First-principles data

Compound & Symmetry & Case & lab value & Method & Remark & Result \\
\hline
AuBe & P213 & - & - & DFT-r2SCAN & doubtful & DOS near E$_{F}$ (about ±0.4 eV) 0.206 states/eV per atom \\
intermetallic TaTiRu$_{2}$ & P4/mmm & - & - & PET-OMat-S (machine-learned potential) & - & mean atomic volume 15.3 Å³ per atom \\
Si$_{2}$GeSn (11$\bar{2}$0) & P3m1 & H-capped slab of thickness 4.0 Å & - & DFT-PBEsol & - & ionization energy 5.41 eV \\
Ag2CuSn & P21/m & (010) surface, 4.6 Å film & - & DFT-PBE & - & specific surface energy 0.66 J m-2 \\
GeSi$_{13}$ & R3m & - & - & PW91 & doubtful: it includes the strain energy of another functional's geometry & formation energy from the elements 0.01 eV per atom \\
Janus PtSSe & - & two-dimensional (2D) nanosheet, 1-layer slab & - & DFT-r2SCAN & - & theoretical smallest direct gap 1.865 eV \\
NbCrAlC (niobium chromium aluminum carbide) & P$\bar{6}$m2 & (11$\bar{2}$0) facet, film 7.4 angstroms in thickness & - & DFT-r2SCAN & - & DOS near E$_{F}$ (about ±0.2 eV) 0.534 states/eV per atom; degree of spin polarisation around E$_{F}$ 20.10 %; largest atomic spin magnetic moment 2.726 μ_B \\
Mn$_{4}$SSe$_{7}$ & R3 & neutral Mn vacancy defect (Vac$_{\mathrm{Mn}}$) (next to 6 Se), cell size N$_{atoms}$ = 24 & - & DFT-PBE & - & DOS near E$_{F}$ (about ±0.4 eV) 0.646 states/eV per atom; degree of spin polarisation around E$_{F}$ -71.88 %; net spin magnetisation per cell 9.108 μ_B; largest atomic spin magnetic moment 1.502 μ_B \\
Ga$_{5}$P$_{2}$As$_{3}$ & Imm2 & - & - & PET-OMat-S (machine-learned potential) & - & mean atomic volume 22.6 Å³ per atom \\
ZrTiO$_{4}$ (zirconium titanium oxide) & Pmc2$_{1}$ & P substituting for O (P$_{\mathrm{O}}$) (next to 1 Ti and 2 Zr), site fraction 1/16 & - & DFT-r2SCAN & - & net spin magnetisation per cell 1 μ_B; largest atomic spin magnetic moment 0.451 μ_B \\
CrVO4 & I41md & (110) surface, 4.6 Å film & - & DFT-PBE & - & E$_{vac}$ − E$_{CBM}$ 5.57 eV \\
GaSb (gallium antimonide) & - & (110) facet, film 10.8 angstroms in thickness & ionisation energy = 4.91 eV ((110) face) & DFT-HSE06 & - & ionization energy 4.88 eV \\